Q: What does HSE06 hybrid DFT give for AgAu5Zn4(110) surface in P4/mmm (t_film = 4.3 Å) (remark: doubtful: it includes the strain energy of another functional's geometry)?
A: The surface energy per unit area is 0.80 J/m2.

Q: What does HSE06 hybrid DFT give for a neutral vacancy on the oxygen sublattice (V_O) (site 3 of 4) in Ge2O7SnZr in C2 (33 atoms per supercell)?
A: The calculated widest DOS gap near the Fermi level EF is 3.646 eV and the calculated energy gap between occupied and unoccupied states is 3.646 eV.

Q: What does r2SCAN meta-GGA give for Fr4Se4Ti in I-42m?
A: The a-axis length is 7.375 Å and the c-axis lattice parameter is 14.55 Å.

Q: What does optB88-vdW give for a neutral Rb vacancy (16-fold site) in Rb4Au2O in C2/m (35-atom cell)?
A: The cell spin magnetic moment is 0.981 μB and the highest spin moment of any atom is 0.174 μB.

Q: What does HSE06 hybrid DFT give for AlCuNi(001) surface in Cmcm (t_film = 7.6 Å)?
A: The calculated bandgap is 0.00 eV.

Task: estimate the r2SCAN meta-GGA result for AgCa2Ni3Sb4 in P-4m2.
Answer: average DOS within approximately ±0.4 eV of the Fermi level 0.461 states/eV per atom

Task: estimate the r2SCAN meta-GGA result for a 2D sheet of MoS2Se2W.
Answer: a-axis length 3.249 Å, b-axis length 5.629 Å and thickness between the outermost atoms 3.216 Å

Task: estimate the PET-OMat-S (machine-learned potential) result for AgCdTi4 in Pmmn.
Answer: E_form -0.08 eV atom⁻¹

Q: What does HSE06 hybrid DFT give for a neutral native germanium interstitial (Ge_i) in CdGeO4Zn in I2_12_12_1 (28 atoms per supercell)?
A: The calculated widest DOS gap near the Fermi level EF is 1.482 eV and the calculated energy gap between occupied and unoccupied states is 1.482 eV.

Task: estimate the MS2 result for zinc replacing indium (Zn_In) in BiInO4 in P2/c (1 out of 4) (remark: doubtful: it includes the strain energy of another functional's geometry).
Answer: ΔE_sub 3.26 eV

Q: What does PET-OMat-S (machine-learned potential) give for gold replacing copper (Au_Cu) in Cu2Pt7 in P-31m (1 out of 6)?
A: The ΔE_sub is 0.61 eV.

Task: estimate the SCAN+rVV10 result for a neutral scandium-on-manganese antisite (Sc_Mn) in AlMnS4Sc in Imma (28-atom cell, chemical potentials of the pure elements) (remark: doubtful: it includes the strain energy of another functional's geometry).
Answer: E_f -2.67 eV

Task: estimate the HSE06 hybrid DFT result for AlC2MgV4(11-20) surface in P-6m2 (t_film = 7.3 Å).
Answer: work function φ 3.54 eV

Task: estimate the HSE06 hybrid DFT result for a neutral native germanium interstitial (Ge_i) in Cd4GeO8Si in P2/m (28 atoms per supercell).
Answer: calculated widest DOS gap near the Fermi level EF 1.469 eV and calculated energy gap between occupied and unoccupied states 0.508 eV

Q: What does MS1 give for silver replacing iron (Ag_Fe) in L12-ordered Fe3Pt (1 out of 24) (remark: doubtful)?
A: The cell spin magnetic moment is 69.25 μB.

Task: estimate the GGA-PBEsol result for Br3HgRb(110) surface in C2/m (t_film = 8.3 Å).
Answer: calculated smallest direct gap 2.564 eV

Task: estimate the HSE06 hybrid DFT result for AsMg2Ni3 in R-3m.
Answer: average DOS within approximately ±0.4 eV of the Fermi level 0.370 states/eV per atom

Task: estimate the HISS result for AuLaSi3Y in Fmmm.
Answer: average DOS within approximately ±0.4 eV of the Fermi level 0.262 states/eV per atom

Q: What does HSE06 hybrid DFT give for a neutral Ge-on-Sn antisite in SnGe3SeTe3 in Cm (48-atom cell)?
A: The mean outward displacement of first-shell atoms from the defect site is -0.088 Å and the maximum atomic displacement in the host lattice is 0.163 Å.

Task: estimate the PET-OMat-S (machine-learned potential) result for MoNiPdPt(110) surface in P4mm (t_film = 3.8 Å).
Answer: surface energy per unit area 2.07 J/m2

Q: What does r2SCAN meta-GGA give for a neutral vacancy on the silicon sublattice (V_Si) (next to 3 Ge, 2 Mo, 2 Si and 3 W) in Ge3MoSi3W2 in Cm (27 atoms per supercell)?
A: The mean outward displacement of first-shell atoms from the defect site is -0.020 Å and the maximum atomic displacement in the host lattice is 0.154 Å.

Q: What does r2SCANh give for cobalt replacing aluminum (Co_Al) in chalcopyrite AgAlSe2 in I-42d (1 out of 8)?
A: The calculated widest DOS gap near the Fermi level EF is 1.111 eV, the calculated energy gap between occupied and unoccupied states is 0.342 eV, the cell spin magnetic moment is 4 μB and the highest spin moment of any atom is 2.626 μB.
Experiment gives undoped AgAlSe2 (I-42d) a band gap of 2.55 eV.

Task: estimate the r2SCAN+D3(BJ) result for Ta2Se in P4/nmm.
Answer: average DOS within approximately ±0.2 eV of the Fermi level 0.612 states/eV per atom

Q: What does HSE06 hybrid DFT give for niobium replacing gallium (Nb_Ga) in tetragonal AgGaS2 (1 out of 8) (remark: doubtful)?
A: The calculated widest DOS gap near the Fermi level EF is 0.923 eV.
Measurements on undoped AgGaS2 (chalcopyrite, I-42d) find a band gap of 2.7 eV (298 K).